Within r2SCAN meta-GGA, rhombohedral Cd7S2Se2Te3 (R3m) is found to have a lowest q = 0 optical phonon frequency ν_opt (minus sign if imaginary) of 17.11 cm-1, a lattice thermal conductivity at 300 K, averaged over x, y and z of 3.452 W/(m K), a κ_ph(300 K) perpendicular to the c axis of 3.533 W/(m K), a κ_L,c(300 K) of 3.290 W/(m K) and an average κ_L at 300 K (isotopically pure) of 3.502 W/(m K).
Within SevenNet-0 (machine-learned potential), VCu3 (P4/mmm) is found to have an atomic volume of 12.1 Å³/atom.
Within TM, MgYCu2 (Fm-3m) (on the lattice of MgScCu2) is found to have a DOS within ~0.2 eV of E_F of 0.749 states/eV per atom and a mean Fermi velocity ⟨v_F⟩ of 4.586 10⁵ m/s.
orthorhombic LaLuPt2 (Amm2) was studied in WC, where its computed E_gap equals 0.00 eV.
orthorhombic BiGa4NP2 (Pmm2) was studied in N12, where its DOS within ~0.2 eV of E_F equals 0.245 states/eV per atom.
MoPt2-type Pt2V was studied in PET-MAD-S 1.6 (machine-learned potential) (remark: without LO-TO splitting), where its ω_max(Γ) equals 222 cm-1.
ScVB4 (Immm) was studied in DFT (PBEsol), where its atomic volume equals 8.6 Å³/atom.
Within DFT (PBEsol), orthorhombic B2CaRh2 (Fddd) is found to have an atomic volume of 14.1 Å³/atom. In the lab, it shows a volume of 14.29 Å³/atom (diffraction).